{"formula": "perovskite calcium stannate", "xc": "r2SCAN+rVV10", "atomic volume [Å^3/atom]": 12.3, "expt.": "volume = 12.42 Å³/atom (diffraction)"}
{"formula": "SnPbBaTeSe2", "sg": "Cm, No. 8", "xc": "r2SCAN+rVV10", "formation enthalpy [eV per atom]": -1.09}
{"formula": "TaTi4Sr5N10", "sg": "P4/n, No. 85", "xc": "DFT-r2SCAN", "net magnetic moment μ [Bohr magnetons per atom]": 0.00}
{"formula": "NdTl3Se3", "sg": "P21/m, No. 11", "case": "(10-1) facet", "xc": "r2SCAN+rVV10", "surface energy per unit area [J m-2]": 0.27}
{"formula": "Al", "sg": "Immm", "xc": "DFT-r2SCAN", "ρ_calc [g/cm^3]": 2.61, "energy above the convex hull of competing phases [meV/atom]": 51, "atomisation energy per atom [eV per atom]": 3.54, "D(E_F) [per eV per atom]": 0.35, "expt.": "Al (fcc, Fm-3m): density = 2.697 g/cm³, cohesive energy = 326 kJ/mol (heat of atomization)"}
{"formula": "AlAsO4", "sg": "C2221", "xc": "DFT-HSE06", "calculated E_g [eV]": 6.23}
{"formula": "ordered Zr1.5Ti3.5Si3", "sg": "P-62m, No. 189", "xc": "DFT-r2SCAN", "atomic volume [Å^3/atom]": 16.5}
{"formula": "CaFe2O4-type Gd2BaO4", "case": "U: 5, valence: 3", "xc": "r2SCAN+U, with Gd³⁺ and U = 5 eV", "E_g (r2SCAN+U, 4f electrons included) [eV]": 3.45}
{"formula": "Na2S", "sg": "Pnma", "xc": "DFT-HSE06", "calculated E_g [eV]": 3.23}
{"formula": "Mg3Sr3Sb4", "sg": "I-43d, No. 220", "xc": "DFT-r2SCAN", "ρ_calc [g/cm^3]": 4.48, "energy above the convex hull of competing phases [meV/atom]": 272, "atomisation energy per atom [eV per atom]": 2.83}
{"formula": "InAlOTe2", "sg": "Cm", "case": "(115) surface", "xc": "r2SCAN+rVV10", "remark": "perhaps lowered by a distortion", "surface energy per unit area [J m-2]": 0.37}
{"formula": "farringtonite Mg3(PO4)2", "sg": "P21/c", "xc": "DFT-HSE06", "calculated direct band gap [eV]": 7.16}
{"formula": "Th2KTe3", "sg": "P-3m1, No. 164", "case": "(01-12) facet", "xc": "DFT-r2SCAN", "surface energy per unit area [J m-2]": 0.39}
{"formula": "Re7NiSi8", "sg": "R3", "xc": "DFT-r2SCAN", "atomic volume [Å^3/atom]": 13.3}
{"formula": "Ir3Si", "sg": "I4/mcm, No. 140", "case": "(101) facet", "xc": "DFT-r2SCAN", "surface energy per unit area [J m-2]": 2.46}
{"formula": "Ti4CuAu3", "sg": "P4mm", "xc": "DFT-r2SCAN", "shear modulus μ [GPa]": 68, "Young's modulus of elasticity [GPa]": 177}
{"formula": "Ta2MnCu3K6Se4S8", "sg": "Fddd, No. 70", "xc": "r2SCANh", "net magnetic moment μ [Bohr magnetons per atom]": 0.00}
{"formula": "B6O3N4", "sg": "P-62m", "xc": "DFT-r2SCAN", "formation enthalpy [eV per atom]": -1.82}
{"formula": "InLaN2", "sg": "Pbca, No. 61", "xc": "DFT-HSE06", "calculated direct band gap [eV]": 2.24, "calculated band gap including spin-orbit coupling [eV]": 2.24, "ρ_calc [g/cm^3]": 7.11, "energy above the convex hull of competing phases [meV/atom]": 158}
{"formula": "La2MgZrO6", "sg": "P21/c", "case": "(010) surface, against: GaAs", "xc": "band alignment in G0W0 (on r2SCAN's bands)", "conduction-band discontinuity ΔE_C with respect to GaAs (one-shot GW) [eV]": 3.98, "G0W0 hole injection barrier from GaAs [eV]": 1.70, "G0W0 limiting barrier height from GaAs [eV]": 1.70}
{"formula": "ordered Sr2.5Ca0.5SiO5", "sg": "C2/c, No. 15", "xc": "DFT-HSE06", "atomic volume [Å^3/atom]": 14.5}
{"formula": "Al3Pd2Sm", "sg": "P6/mmm, No. 191", "case": "(10-10) facet", "xc": "RPA, on RPBE's structures", "RPA adsorption energy of CO [eV]": -0.84}
{"formula": "GeW2O8", "sg": "P212121, No. 19", "xc": "DFT-HSE06", "calculated direct band gap [eV]": 3.94, "ρ_calc [g/cm^3]": 5.89, "energy above the convex hull of competing phases [meV/atom]": 48}
{"formula": "BeAl35C26As", "sg": "Cm", "xc": "DFT-r2SCAN", "bulk modulus K [GPa]": 166}
{"formula": "BiNaKS2", "sg": "Pc, No. 7", "xc": "DD-r2SCANH with spin-orbit coupling", "DD-r2SCANH minimum direct gap minus fundamental gap [eV]": 0.03}
{"formula": "nickel orthotitanate (Ni2TiO4)", "sg": "Fd-3m, No. 227", "xc": "r2SCAN+U+rVV10", "ρ_calc [g/cm^3]": 5.27, "energy above the convex hull of competing phases [meV/atom]": 11}
{"formula": "ordered CsMo3Se1.5S1.5", "sg": "P-3, No. 147", "xc": "r2SCAN+rVV10", "atomic volume [Å^3/atom]": 24.4}
{"formula": "Y2Ca2Te5", "sg": "P-3m1, No. 164", "xc": "r2SCAN+rVV10", "shear modulus μ [GPa]": 18, "Young's modulus of elasticity [GPa]": 45}
{"formula": "Y2BaTe4", "sg": "I-42d, No. 122", "case": "(321) facet", "xc": "r2SCAN+rVV10", "surface energy per unit area [J m-2]": 0.56}
{"formula": "Mg2Rb3ICl6", "sg": "I4/mmm, No. 139", "xc": "r2SCAN+rVV10", "bulk modulus K [GPa]": 28}
{"formula": "NbCuO3", "sg": "C2/m, No. 12", "xc": "DFT-r2SCAN", "bulk modulus K [GPa]": 52}
{"formula": "Zr2Co3Ga", "sg": "P63/mmc", "case": "(10-12) surface", "xc": "RPBE", "remark": "on (10−12), with the saddle 0.20 eV below the gas", "RPBE activation energy for N2 dissociation from the gas phase [eV]": 0.00}